1. Zn2AgBiO4 (Pmc21, orthorhombic): DFT-PBEsol V/N 13.5 Å3/atom
2. willemite-II silicon nitride, +1% (001) biaxial strain: DFT-PBEsol density 3.430 g/cm³, average distance from each atom to its closest neighbor 1.752 Å, shortest N–neighbor distance in the first coordination shell 1.752 Å, maximum first-shell bond length around nitrogen 1.755 Å, strain along the (001) plane normal -1.079 % [experimental value: unstrained Si3N4 (β, P63/m): density 3.1 g/cm³ (ceramic, hot-pressed)]
3. Al2SeS (P-3m1), on the lattice of Ga2SeS: PBE+D3(BJ) lowest zone-center optical phonon frequency (negative if imaginary) 27.96 cm^-1
4. titanium(III) oxychloride (Pmmn, orthorhombic), -1.5% (001) biaxial strain: DFT (LDA) V/N 14.9 Å3/atom [experimental value: unstrained TiOCl (Pmmn): volume 17.06 Å³/atom (diffraction)]
5. gamma-HMnO2 (P21/c, monoclinic), +2.25% shear, axes [100] and [010]: DFT-PBE maximum spin magnetic moment on a single atom 3.809 Bohr magnetons
6. ordered GaTe0.25Se0.5S0.25 (P3m1, trigonal): PET-OMat-S+D3(BJ) (machine-learned potential) V/N 24.9 Å3/atom
7. ordered W0.5Mo0.5O2 (P-6m2, hexagonal), -1% (0001) biaxial strain: MS2 CBM effective mass 0.62 m_0
8. ScNbC2 (R-3m, rhombohedral), +1% (0001) biaxial strain: MACE-MPA-0 (machine-learned potential) V/N 12.1 Å3/atom